With r2SCAN, we obtain for RuPdSi2 (space group P2_1) a mean distance between the ruthenium site and the 13 closest atoms of 2.712 Å. With PBEsol, we obtain for Fe3Sn (space group P63/mmc) (spins alternating (0001) planes) a mass per unit volume of 9.116 g/cm³ and an average nearest-neighbor distance of 2.479 Å. Calculations on TaTiN2 (space group P4/mmm) (+1.6% biaxial strain in the (001) plane) with LDA yield a V/N of 10.1 Å3/atom. With SevenNet-l3i5 (machine-learned potential), we obtain for RuSi (space group P-6m2) a minimum optical phonon frequency ω_min at the Γ point (imaginary modes negative) of 268.1 cm⁻¹. Calculations on InAlS3 (space group R3c) (+4.5% shear strain between [11-20] and [0001]) with PBE yield an average nearest-neighbor distance of 2.436 Å, a shortest S nearest-neighbour distance of 2.385 Å and a first-shell S bond distance (max.) of 2.769 Å. Calculations on NiIn3 (space group Immm) with PBEsol yield a density of electronic states g(E) within roughly 0.2 eV on either side of the Fermi level of 0.446 states/eV per atom and a Fermi-surface average of vF of 8.669 10⁵ m/s. Calculations on PbSiC2 (space group P3m1) (under biaxial strain of -3% in the (0001) plane, other dimensions fixed) with PBE yield a strain energy of 29.91 meV atom⁻¹ and an average of the two in-plane principal stresses (tension taken as positive) of -11.81 GPa. Calculations on MgZnW2O8 (space group P2) (+3% biaxial strain in the (001) plane) with PBE yield a hole effective mass mh* harmonically averaged over directions of 2.676 m_0, a strain energy of 11.22 meV atom⁻¹ and an average of the two in-plane principal stresses (tension taken as positive) of 4.931 GPa. With PBE, we obtain for Pt7NiGe4Si4 (space group Pm) a formation energy from the elements of -0.54 eV atom⁻¹. Calculations on ScYAl2O6 (space group P-3m1) (under biaxial strain of -1% in the (0001) plane) with PBEsol0 yield a calculated energy band gap of 6.24 eV. Calculations on HfTi3Si8 (space group Amm2) with PBEsol (remark: doubtful: it includes the strain energy of another functional's geometry) yield a formation energy from the elements of -0.65 eV atom⁻¹. Calculations on SnMgO2 (space group Pm) (at 16 GPa) with MACE-MPA-0+D3(BJ) (machine-learned potential) yield a V/N of 12.8 Å3/atom. Experiment gives unstrained Cs2PtBr6 (Fm-3m) an optical gap of 1.88 eV (powder). With PBE0, we obtain for cesium hexabromoplatinate (space group Fm-3m) (constrained to the Cs2PtCl6 lattice) a calculated direct gap Eg,dir of 2.821 eV. Calculations on MgSnAs2 (space group R3m) with r2SCAN+D3(BJ) (remark: doubtful) yield a density of electronic states g(E) within roughly 0.2 eV on either side of the Fermi level of 0.033 states/eV per atom. With LDA, we obtain for Hg4Ga4SSe7 (space group P3m1) a density of electronic states g(E) within roughly 0.4 eV on either side of the Fermi level of 0.456 states/eV per atom. Calculations on Cd7HgSe6Te2 (space group Amm2) with Stillinger-Weber (force field) yield a bulk modulus of 50 GPa. Calculations on Mg2CdZnO4 (space group Pm) with r2SCAN yield a Debye temperature (elastic) of 405.9 K. Calculations on Cr2SbTe (space group P-6m2) (under biaxial strain of +1.2% in the (0001) plane) with PBEsol yield a density of electronic states g(E) within roughly 0.2 eV on either side of the Fermi level of 0.572 states/eV per atom, a Fermi-surface average of vF of 4.201 10⁵ m/s, a near-EF spin polarization of 29.73 %, a maximum atom-resolved spin moment of 2.947 Bohr magnetons, a strain energy of 2.725 meV atom⁻¹ and an average of the two in-plane principal stresses (tension taken as positive) of 1.791 GPa. Calculations on Pb2Ru2O5 (space group P4/mmm) with PBEsol yield a formation energy from the elements of -0.85 eV atom⁻¹. Measurements on unstrained FeF2 (P42/mnm) find an ordered moment of 4 μB (for Fe, 23 K). With WC, we obtain for rutile-type iron(II) fluoride (under biaxial strain of +2% in the (001) plane) a maximum atom-resolved spin moment of 3.768 Bohr magnetons. With GFN1-xTB (tight binding), we obtain for In2PAs (space group P3m1) (remark: without LO-TO splitting) a highest-frequency Γ mode without LO–TO splitting of 342 cm⁻¹. With PBE, we obtain for Co3PdSi8 (space group Cmmm) (at 4 GPa) a V/N of 13.2 Å3/atom. In the lab, CoAl (ξ) shows a formation enthalpy of -110 kJ/mol. Calculations on cobalt aluminide (space group Pmm2) (initial symmetry Pmm2) with r2SCAN (remark: doubtful: it includes the strain energy of another functional's geometry) yield a formation energy from the elements of -0.29 eV atom⁻¹. Experimentally, PbTe (Fm-3m) has a volume of 33.60 Å³/atom (diffraction). Calculations on altaite (lead telluride) with rSCAN yield a V/N of 34.8 Å3/atom. Calculations on tantalum pentoxide (space group Cmmm) (under biaxial strain of +1% in the (001) plane) with mBJ (remark: doubtful) yield an electron band mass of 0.55 m_0. Calculations on InGe (space group F-43m) with PBEsol yield a formation energy from the elements of 0.31 eV atom⁻¹. With WC, we obtain for vacancy-ordered double perovskite Rb2PtBr6 (space group Fm-3m) a calculated energy band gap of 1.24 eV. With PBE, we obtain for ilmenite-type LiNbO3 (space group R-3) a hole effective mass mh* harmonically averaged over directions of 1.893 m_0. Calculations on Mg2Mn3AlS8 (space group R-3m) (constrained to the Mg2Mn3AlSe8 lattice) with vdW-DF-cx yield a calculated energy band gap of 0.00 eV. Calculations on a sheet of CrMoO6 (+1% biaxial strain in its plane) with rSCAN yield a calculated direct gap Eg,dir of 1.680 eV. Calculations on Si3C (space group P-4m2) with PBEsol yield a V/N of 14.6 Å3/atom. With PBE, we obtain for Mo2Co2NiSi4 (space group P3m1) a density of electronic states g(E) within roughly 0.2 eV on either side of the Fermi level of 0.498 states/eV per atom.